Calculated properties

Ti3AsH [Cmcm]
functional: r2SCAN
total magnetic moment per atom: 0.0 μB per atom

SbXeBr3 [I213]
functional: r2SCAN+rVV10
total magnetic moment per atom: 0.0 μB per atom

SbCN3 [R-3c]
functional: r2SCAN
total magnetic moment per atom: 0.0 μB per atom

rock-salt ScC [Fm-3m]
functional: PBE
total magnetic moment per atom: 0.0 μB per atom

TaMgLiO4 [Imma]
functional: r2SCAN
total magnetic moment per atom: 0.0 μB per atom

AuCuS [Cmcm]
functional: r2SCAN+rVV10
total magnetic moment per atom: 0.0 μB per atom

U2BN [Cmcm]
functional: r2SCAN
total magnetic moment per atom: 0.0 μB per atom

Ni4Ti3 [R-3]
functional: r2SCAN
total magnetic moment per atom: 0.0 μB per atom

Au2MnGd2 [Immm]
functional: r2SCAN
total magnetic moment per atom: 2.3 μB per atom

Fe8Ge3O16 [P1]
functional: r2SCAN+U
total magnetic moment per atom: 1.0 μB per atom

UBi2O6 [P-3m1]
functional: r2SCAN
total magnetic moment per atom: 0.0 μB per atom

Hf3B4As [P-6m2]
functional: r2SCAN
total magnetic moment per atom: 0.0 μB per atom

MnSiB [Cmcm]
functional: r2SCAN
total magnetic moment per atom: 0.0 μB per atom

Au2TmEr [Fm-3m]
functional: PBE
remark: 4f moments left out
total magnetic moment per atom: 0.0 μB per atom

Sn2Co [I4/mcm]
functional: PBE
total magnetic moment per atom: 0.0 μB per atom

NiMnSi [P-62m]
functional: r2SCAN
remark: the magnetic order is undecided
total magnetic moment per atom: 1.1 μB per atom
experiment: NiMnSi (Pnma): saturation moment per atom 0.8733 μB (saturation magnetization)

NbSbO [P4/nmm]
functional: r2SCAN
total magnetic moment per atom: 0.4 μB per atom

RuCrF7 [P21]
functional: r2SCAN+U
total magnetic moment per atom: 0.0 μB per atom

WCrCl4F2 [P4/m]
functional: r2SCAN+U
total magnetic moment per atom: 0.0 μB per atom

VAg2KS4 [I-42m]
functional: r2SCAN+rVV10
total magnetic moment per atom: 0.0 μB per atom

CuRbO [Cmcm]
functional: r2SCAN+rVV10
total magnetic moment per atom: 0.0 μB per atom

Na11Bi4 [Pm]
functional: r2SCAN
total magnetic moment per atom: 0.0 μB per atom

ThC7 [C2/m]
functional: r2SCAN+rVV10
total magnetic moment per atom: 0.0 μB per atom

LiLa2AsO6 [C2/m]
functional: r2SCAN
total magnetic moment per atom: 0.0 μB per atom

Ba12Cr10O31B2 [R3]
functional: r2SCAN+U
remark: the magnetic order is undecided
total magnetic moment per atom: 0.0 μB per atom

Mn6CuZnC2 [Fm-3m]
functional: r2SCAN
total magnetic moment per atom: 2.0 μB per atom

BeGaBS4 [P222]
functional: HSEsol
total magnetic moment per atom: 0.0 μB per atom

KNi(SeH)Se [P21/m]
functional: r2SCAN
total magnetic moment per atom: 0.0 μB per atom

TlLu2S2I3 [Imm2]
functional: PBE
total magnetic moment per atom: 0.0 μB per atom

ZnKAs [P213]
functional: r2SCAN+rVV10
total magnetic moment per atom: 0.0 μB per atom

AgF2 [P41212]
functional: r2SCAN
total magnetic moment per atom: 0.0 μB per atom

Fe2O3H3Cl [R-3]
functional: r2SCAN
total magnetic moment per atom: 0.0 μB per atom